Simulation summary

With GGA-PBEsol, we obtain for NaMgCuF6 [P312] a net magnetic moment μ of 0.22 Bohr magnetons per atom.
Calculations on Ti5Si [Cmmm, no. 65] with r²SCAN yield a DOS near E_F (about ±0.2 eV) of 1.005 states/eV per atom.
With r²SCAN, we obtain for KLuTe2 [R-3m, no. 166] a mean high-frequency relative permittivity of 5.909 and an orientationally averaged refractive index in the long-wavelength limit of 2.431.
With r²SCAN, we obtain for ordered KAgCdSe0.5S1.5 [P1, no. 1] a m_e* of 0.42 m0.
Calculations on ordered MgS0.25Te0.75 [P3m1, no. 156] with MS1 yield a hole conductivity effective mass (directional harmonic mean) of 0.583 m0.
Calculations on SnPbSi2CGe3 [Cm, no. 8] with PET-MAD-S 1.6 (machine-learned potential) yield a formation energy from the elements of 0.34 eV/atom.
With r2SCAN+D3(BJ), we obtain for BaCaPd2O6 [Amm2] a min. optical phonon freq. at Γ (imag. as negative) of 94.45 1/cm.
Experimentally, TiCo2Sn (Fm-3m) has a saturation moment per atom of 0.5275 μB. Calculations on TiCo2Sn [I4/mmm] with r²SCAN yield a net magnetic moment μ of 0.50 Bohr magnetons per atom.
Calculations on Fe2Co3Sn [P-3m1] with r²SCAN yield a DOS near E_F (about ±0.2 eV) of 0.184 states/eV per atom, an electron spin polarization in an energy window around E_F of 60.72 % and a largest single-site spin moment (m_max) of 3.189 μB.
Calculations on VFeCoGa [F-43m] (+0.8% biaxial strain in the (001) plane) with PBEsol+DMFT yield a maximum dynamically screened moment of a d shell in the paramagnetic state of 0.583 μB, an instantaneous d-shell moment (maximum over sites) of 1.801 μB and a quasiparticle mass renormalization of 1.837.
Calculations on YCuGe [P63mc] with GGA-PBEsol yield an average volume per atom of 18.3 Å3/atom.
With GFN1-xTB (tight binding), we obtain for ordered Sn0.25Si0.75 [Pmma, no. 51] (-2% uniaxial strain along [001]) an average volume per atom of 24.2 Å3/atom.
With PBE0+SOC, we obtain for CsBaF3 [R3c, no. 161] an average volume per atom of 25.3 Å3/atom.
With PBEsol+D3(BJ), we obtain for GaAl2P2As [I-4m2, no. 119] a min. optical phonon freq. at Γ (imag. as negative) of 88.58 1/cm.
With GGA-PBEsol, we obtain for Pt2RhZn [Pmm2] a min. optical phonon freq. at Γ (imag. as negative) of 79.17 1/cm, a λ of 0.637 and a 300 K electron mean free path of 3.456 nm.
Calculations on CaScSb [P4/nmm, no. 129] with AM05+SOC yield an average volume per atom of 26.6 Å3/atom.